Computed values

orthorhombic ordered Ge0.5Si0.5O2 (010) surface in Cmmm, t_film = 12.3 Å by PBE -> ionization potential 7.96 eV
wurtzite ZnTe (10-10) surface in P6_3mc, t_film = 14.8 Å by HSE06@PBE -> ionization potential 5.59 eV [experimental value: ZnTe (F-43m): ionisation energy 5.79 eV]
Na2TaNbO6 in R-3, (11-20) surface, 8.2 Å film by PBEsol -> ionization potential 6.52 eV
orthorhombic Ge5Si (010) surface in Imm2, H-passivated thin film, t = 6.1 Å by PBE0@PBE -> ionization potential 5.34 eV
Sb2SeTe2 in R3m, sheet, 3 layers by r2SCAN+D4 (remark: doubtful) -> ionization potential 5.37 eV
trigonal Zr2HfSe6 in P-31m, free-standing 2D crystal, 2-layer stack by PBE0@PBE -> ionization potential 6.24 eV
half-Heusler SnPdZr (110) surface, t_film = 4.5 Å by HSE06@PBE -> ionization potential 4.20 eV
tetragonal ordered Cd0.2Hg0.8S (100) surface in I-4m2, t_film = 6.4 Å by PBE -> ionization potential 5.60 eV
InAl3N4 in Cm, (010) surface, 6.4 Å film by LDA -> ionization potential 5.90 eV
2H-AlP (10-10) surface, t_film = 10.0 Å by HSE06@PBE -> ionization potential 6.18 eV
rhombohedral CsSbF6 (11-20) surface in R-3, t_film = 12.2 Å by PBE -> ionization potential 9.42 eV
monoclinic GaIn3Se3S in Pm, free-standing 2D crystal, 3-layer stack by PBE0@PBE (remark: doubtful) -> ionization potential 5.94 eV
WMo2S6 in Cm, sheet, 2 layers by PBE (remark: doubtful) -> ionization potential 5.22 eV
rhombohedral perovskite AlBiO3 (11-20) surface, t_film = 10.7 Å by r2SCAN -> ionization potential 6.10 eV
monoclinic ZnCdCl2Br2 in Cm, free-standing 2D crystal, 1 layer thick by PBE+rVV10L -> ionization potential 7.19 eV
orthorhombic Zn3SO2 (110) surface in Cmc2_1, t_film = 5.1 Å by AM05 -> ionization potential 6.17 eV
monoclinic LiAsSe2 (110) surface in C2/m, t_film = 16.2 Å by r2SCAN -> ionization potential 5.13 eV
In2TeSe in Cm, sheet, 2 layers by rev-vdW-DF2 (remark: doubtful) -> ionization potential 5.56 eV
rhombohedral MoS2, free-standing 2D crystal, 1 layer thick by LDA -> ionization potential 6.20 eV [experimental value: MoS2 (2H monolayer, P63/mmc): ionisation energy 6.02 eV (monolayer, UPS)]
chalcopyrite SnZnSb2 (110) surface, t_film = 4.4 Å by r2SCAN -> ionization potential 4.98 eV
trigonal ordered InSe0.5S0.5 in P-3m1, free-standing 2D crystal, 3-layer stack by r2SCAN+D4 (remark: doubtful) -> ionization potential 6.10 eV
monoclinic AlInB2Sb4 (010) surface in Cm, t_film = 4.0 Å by PBEsol -> ionization potential 5.10 eV
rhombohedral YKF4 (11-20) surface in R-3m, t_film = 10.1 Å by PBE -> ionization potential 7.60 eV
ordered Mo0.5W0.5Se2, free-standing 2D crystal by PBEsol -> ionization potential 5.25 eV
rhombohedral GaP (11-20) surface in R-3m, t_film = 3.9 Å by PBE -> ionization potential 5.02 eV [experimental value: GaP (F-43m): ionisation energy 6 eV (approximate)]
monoclinic Ga3TlGe4Te4 in Cm, free-standing 2D crystal, 1 layer thick by PBE0+D3(BJ) (remark: doubtful) -> ionization potential 5.60 eV
trigonal CdGeN2 (11-20) surface in P3m1, t_film = 9.8 Å by PBEsol -> ionization potential 5.00 eV
brucite-type H2MnO2, free-standing 2D crystal, 3-layer stack by rev-vdW-DF2 (remark: not the ground state) -> ionization potential 2.12 eV
LiNO2 in Imm2, (010) surface, 12.9 Å film by HSE06@PBE -> ionization potential 8.31 eV
alpha-quartz SiO2 in P3221, (0001) surface, 5.5 Å film by PBE -> ionization potential 8.25 eV [experimental value: SiO2 (amorphous): ionisation energy 9.4 eV]
rock salt RbH (110) surface in Fm-3m, t_film = 6.3 Å by HSE06@PBE -> ionization potential 3.77 eV
trigonal LiSbTe2 (11-20) surface in P-3m1, t_film = 8.5 Å by PBE -> ionization potential 4.67 eV